DFT results

Formula  Symmetry  System  Theory  Remark  Result  lab value
PdPtNi2Si4  Pm  -  BLYP  -  calculated energy gap 0.0 eV  -
hcp Fe  #194  -  MACE-MPA-0 (machine-learned potential)  not the ground state  cell volume per atom 10 Å^3/atom  Fe (Im-3m): volume = 11.77 Å³/atom (300 K, diffraction)
cadmium copper tin oxide CdCuSn$_2$O$_6$  #146  -  MACE-MPA-0 (machine-learned potential)  -  cell volume per atom 13 Å^3/atom  -
Al2AsSb  P3m1  -2% biaxial strain in the (0001) plane  DFT (PBEsol)  -  calculated minimum direct band gap 0.484 eV  -
W$_2$Mo$_2$Ge$_3$Si$_5$  #38  -  r2SCAN meta-GGA  -  D$_{calc}$ 9.053 g/cc; mean NN distance 2.605 Å; length of lattice vector a 9.195 Å; unit-cell parameter b 4.605 Å; unit-cell parameter c 7.952 Å; average W-site bond length (10 nearest neighbors) 2.646 Å  -
CdAs2  I4122  -1% biaxial strain in the (001) plane  DFT (PBEsol)  doubtful: the gap is so narrow that the bands may be crossed or inverted  calculated minimum direct band gap 0.770 eV  -
indium aluminum phosphide InAl$_2$P$_3$  #25  uniaxial strain ∥ [010]: +3%  GFN1-xTB (tight binding)  -  cell volume per atom 23 Å^3/atom  -
HfZrTi2W8  P3m1  +2.4% biaxial strain in the (0001) plane  DFT-LDA  -  calculated energy gap 0.0 eV  -
ZrHf$_2$Si$_2$Ge  #65  at a pressure of 15 GPa  DFT (PBE)  -  average DOS within approximately ±0.2 eV of the Fermi level 0.400 states/eV per atom  -
CuSiO$_3$  #155  -  DFT (PBEsol)  -  cell volume per atom 9 Å^3/atom  CuSiO3 (R-3): volume = 15.50 Å³/atom (diffraction)
intermetallic MnIr$_3$  #194  -  DFT (PBEsol)  not the ground state  magnetic moment 0.4 μB/atom  -
intermetallic Ag$_3$Cu$_3$Al$_2$  #166  (0001) in-plane biaxial strain of -1.2%  DFT (PBE)  doubtful: the k-mesh, or the interpolation on it, may be too coarse  average DOS within approximately ±0.2 eV of the Fermi level 0.276 states/eV per atom  -
TiSiO$_4$  #216  -  PW91  -  electron effective mass 3.65 m₀  -
BiAsSeTe$_2$  -  ultrathin sheet, constrained to the BiSbSeTe$_2$ lattice  DFT (PBEsol)  -  mean NN distance 2.847 Å; vertical distance between the top and bottom atoms 6.828 Å; average As-site bond length (6 nearest neighbors) 2.878 Å  -
Ga$_2$AlBN$_4$  #6  -  DFT (PBEsol)  -  electron effective mass 0.31 m₀  -
Co$_3$O$_2$F$_4$  #31  -  DFT (PBE)  not the ground state  magnetic moment 0.8 μB/atom  -
β-Nb$_3$Br$_8$  -  (0001) in-plane biaxial strain of +1%  PBE+D3(BJ)  -  cell volume per atom 26 Å^3/atom  unstrained Nb3Br8 (R-3m): volume = 25.64 Å³/atom (diffraction)
strontium niobium titanium oxide Sr$_2$NbTiO$_6$  #87  -  r2SCAN meta-GGA  -  cell volume per atom 13 Å^3/atom  -
magnesium titanium oxide MgTiO$_3$  #148  constrained to the MnTiO$_3$ lattice  DFT (PBE)  -  calculated minimum direct band gap 3.511 eV  unstrained MgTiO3 (geikielite, R-3): band gap = 3.7 eV
Ru4Ge3Sn  R3  +0.8% biaxial strain in the (0001) plane  DFT (PBEsol)  -  energy difference ΔE with respect to the unstrained lattice 1.805 meV atom⁻¹; average of the two in-plane principal stresses (tension taken as positive) 2.775 GPa  -
K2Si2O5  I41/a  +2% biaxial strain in the (110) plane  DFT (PBEsol)  -  electron effective mass 0.52 m₀  -
beta-CoAl  -  (001) biaxial strain, ε$_∥$ = +1%, ε$_⊥$ = 0  DFT (PBE)  -  calculated energy gap 0.0 eV  unstrained CoAl (Pm-3m): band gap = 0 eV (metallic, no gap)
cobalt boride Co$_3$B  #164  -  PET-OMat-S (machine-learned potential)  without LO-TO splitting  highest-frequency Γ mode without LO–TO splitting 630 cm^-1  -
intermetallic Fe$_3$Co$_2$Ni  #164  constrained to the Fe$_3$Co$_2$Pd lattice  DFT (PBEsol)  -  magnetic moment 2.1 μB/atom  -
sodium osmium oxide Na$_2$OsO$_4$  #189  (0001) in-plane biaxial strain of -2.4%  DFT (PBE)  doubtful: the gap is so narrow that the bands may be inverted  hole conductivity effective mass (directional harmonic mean) 1.420 m₀  -
intermetallic FePt  #166  -  LDA (VWN)  -  average DOS within approximately ±0.2 eV of the Fermi level 0.800 states/eV per atom; mean Fermi speed 4.270 10⁵ m/s; near-E$_F$ spin polarization -46.13 %; largest atomic spin magnetic moment 2.832 μ_B  FePt (P4/mmm): ordered moment = 2.8 μB (for Fe)
barium strontium titanium oxide BaSrTi$_2$O$_6$  #107  (001) in-plane biaxial strain of -1.2%  DFT (PBE)  -  energy difference ΔE with respect to the unstrained lattice 3.121 meV atom⁻¹; average of the two in-plane principal stresses (tension taken as positive) -3.141 GPa  -
zirconium tin telluride ZrSnTe  #129  constrained to the ZrGeTe lattice  DFT (PBE)  -  mean NN distance 2.881 Å; average Sn-site bond length (8 nearest neighbors) 2.882 Å  -
Zr2Si  I4/mcm  -  revPBE  -  average DOS within approximately ±0.2 eV of the Fermi level 0.532 states/eV per atom  -
Sn$_3$SO$_6$  #11  -  HSE06@PBE  -  calculated minimum direct band gap 3.116 eV  -
magnesium zinc fluoride MgZnF$_4$  #65  -  HSE06@PBE  -  calculated minimum direct band gap 7.780 eV  -
intermetallic Mn$_3$FeNi$_4$  #123  (001) biaxial strain, ε$_∥$ = +2%, ε$_⊥$ = 0  DFT (PBEsol)  doubtful  average DOS within approximately ±0.2 eV of the Fermi level 0.761 states/eV per atom; near-E$_F$ spin polarization -57.48 %; energy difference ΔE with respect to the unstrained lattice 9.495 meV atom⁻¹  -